PBE+U predicts that o-terbium manganite (remark: of the electrons alone, at long wavelengths) has a refractive index of 2.51 and a birefringence of 0.106.

B3LYP gives witherite (barium carbonate) [Pnma] a volume of 16.0 Å³ per atom. Experimentally, it has a volume of 15.22 Å³/atom (diffraction).

LDA gives nickel orthosilicate spinel an isotropic shear modulus of 95.3 GPa, an isotropic Young's modulus of 253 GPa, an isotropic Poisson's ratio of 0.327, an elastic constant C11 of 389 GPa, an elastic constant C12 of 171 GPa and an elastic constant C13 of 171 GPa. Experiment gives Ni2SiO4 (Fd-3m) a shear modulus of 106 GPa (spinel, single crystal, 298 K), a C11 of 366 GPa (spinel, single crystal, 298 K) and a C12 of 155 GPa (single crystal, 293 K, Brillouin spectroscopy). Experiment gives Ni2SiO4 (olivine, Pnma) a Poisson's ratio of 0.29 (single crystal, 298 K, Hill average of single-crystal constants, Brillouin scattering).

r²SCANh predicts that C15 NbCr2 has a formation energy of 0.47 eV per atom. In experiments on it, the formation enthalpy is -20.9 kJ/mol.

rVV10 predicts that C15 LuIr2 has a volume of 18.2 Å³ per atom. As measured, it has a volume of 17.25 Å³/atom (diffraction).

rev-vdW-DF2 gives double perovskite Cs2TlAgBr6 a formation energy of -1.06 eV per atom.

AM05 predicts that Ag [Fm-3m] has a lattice constant a of 4.054 Å. Measurements on Ag (Fm-3m) find a = 4.086 Å (fcc).

B3LYP gives orthorhombic calcium zirconate a lattice constant a of 5.799 Å, a lattice constant b of 8.068 Å and a lattice constant c of 5.619 Å. In the lab, CaZrO3 (Pnma) shows a = 5.761, b = 8.021, c = 5.594 Å (on the paper's own axes).

HSE06+D3 gives claudetite I (arsenic(III) oxide) a theoretical band gap of 5.04 eV. Experiment gives it a band gap of 4.0 eV (monoclinic).

SCAN gives zincblende gallium antimonide [F-43m] a lattice constant a of 6.119 Å. Experimentally, it has a = 6.096 Å (zincblende, 298 K).

MS2 predicts that lacunar spinel GaNb4S8 has a lattice constant a of 10.009 Å. Measurements on GaNb4S8 (F-43m) find a = 9.985 Å (293 K, diffraction).

PBEsol predicts that CaC2-type barium carbide has a theoretical least direct gap of 2.13 eV.

rev-vdW-DF2 gives CsTi3Bi5 [P6/mmm] an elastic constant C33 of 24.0 GPa, an elastic constant C44 of 12.2 GPa and an elastic constant C66 of 24.7 GPa.

r²SCAN0 predicts that gadolinium orthoferrite perovskite has an elastic constant C33 of 329 GPa, an elastic constant C44 of 103 GPa and an elastic constant C66 of 127 GPa.

HSE06+D3 predicts that NaCrSi2O6 [C2/c] has a volume of 10.3 Å³ per atom. When it is measured, the volume is 10.50 Å³/atom (297 K, diffraction).

revPBE+D3 predicts that scheelite-type barium molybdate has a formation energy of -2.50 eV per atom. In the lab, it shows a formation enthalpy of -373.8 kcal/mol (298 K).

r2SCAN predicts that cubic ETO (remark: in its own antiferromagnetic order) has a net magnetic moment of 0.00 μB per atom. As measured, EuTiO3 (I4/mcm) has a saturation moment per atom of 1.386 μB (powder, in a saturating field, 1.3 K, saturation magnetisation above 1.4 T).

PBE predicts that YGa [Cmcm] has a lattice constant a of 4.344 Å, a lattice constant b of 10.912 Å and a lattice constant c of 4.073 Å. Experimentally, it has a = 4.302, b = 10.86, c = 4.073 Å (on the paper's own axes).

BEEF-vdW gives chromium gallium carbide [P6_3/mmc] an elastic constant C33 of 296 GPa, an elastic constant C44 of 118 GPa and an elastic constant C66 of 112 GPa.

revPBE+D3 predicts that CsYCdSe3 [Cmcm] has a formation energy of -1.36 eV per atom.

vdW-DF2 gives Th3P4-type La3Te4 a longitudinal speed of sound of 3.04 km/s, a transverse speed of sound of 1.32 km/s and a Debye temperature of 135 K. When La3Te4 (I-43d) is measured, the Debye temperature is 205 K (calorimetric, low-temperature heat capacity).

PBE+U gives nichromite (nickel chromite) a volume of 10.7 Å³ per atom. When it is measured, the volume is 10.24 Å³/atom (302 K, diffraction).

PBE0 gives C15 NdIr2 a volume of 18.5 Å³ per atom. In experiments on it, the volume is 18.33 Å³/atom (diffraction).

r²SCAN0 gives Fe2VSn [Fm-3m] a lattice constant a of 6.249 Å. In experiments on it, a = 5.959 Å (diffraction).